Computed values

IrNiSn₄ (No. 123) | OFR2 | mean atomic volume 20.5 A^3/atom
CdPb₂SnTe₄ (No. 166) | r2SCAN | mean atomic volume 32.4 A^3/atom
Cs₂I₂OS₅ (No. 8) | PBEsol | mean atomic volume 28.7 A^3/atom
cadmium sulfide (No. 152) | PET-MAD-S 1.6 (machine-learned potential) | mean atomic volume 22.1 A^3/atom; vs experiment: CdS (F-43m): volume 24.81 Å³/atom (diffraction)
Ta3Al5 (Cmmm) | GAM | mean atomic volume 16.0 A^3/atom
barium hexafluoronickelate(IV) (No. 148) | CHGNet 0.3.0+D3(BJ) (machine-learned potential) | mean atomic volume 14.2 A^3/atom
cuprous aluminum tetrachloride (No. 82) | SOGGA | mean atomic volume 24.3 A^3/atom; vs experiment: CuAlCl4 (Pna21): volume 25.06 Å³/atom (293 K, diffraction)
AsCuGeTe (No. 160) | LDA | mean atomic volume 23.7 A^3/atom
As₄Ca₃Cu₂Sn₂ (No. 164) | PBEsol | mean atomic volume 22.8 A^3/atom
Mg₃SSe₂ (No. 71), +1% biaxial strain in the (001) plane | SOGGA11 | mean atomic volume 19.7 A^3/atom
cubic lutetium dihydride | HISS+SOC | mean atomic volume 10.5 A^3/atom; vs experiment: volume 10.62 Å³/atom (diffraction)
BrI₃O₄Y₄ (No. 8) | BEEF-vdW | mean atomic volume 26.9 A^3/atom
AgAuCaSr (No. 38) | r2SCAN+SOC | mean atomic volume 28.1 A^3/atom
CInSc₂ (No. 160) | PET-OMAD-S (machine-learned potential) | mean atomic volume 18.0 A^3/atom
CuGdGe₂Mn (No. 119), -2.4% biaxial strain in the (100) plane | PBEsol | mean atomic volume 16.3 A^3/atom
Br₂H₅N (No. 44) | vdW-DF3-opt1 | mean atomic volume 15.3 A^3/atom